HSE06 predicts that BaIn2As2 in P63/mmc has a calculated lowest direct bandgap of 0.08 eV.
HSE (33% exact exchange) defect energies in mass action predicts that SnS grown in a hydrogen ambient (10^−4 bar, 500 °C, anion share 1) with Na at a doping level of 10^19.6 cm⁻³ and given a post-growth anneal at 350 °C (remark: hydrogen from H2 or its compound with the anion, whichever gives it the lower chemical potential; in holes, at the solubility limit) has a log10 of the doping limit in cm⁻³ of 19.78.
HSE06 predicts that epsilon-molybdenum(VI) oxide has a calculated band gap of 3.29 eV. Experiment gives MoO3 (orthorhombic, Pnma) a band gap of 3.03 eV (powder, UV-vis diffuse reflectance).
r²SCAN gives HfZrGe2 in P21/m a calculated band gap of 0.00 eV.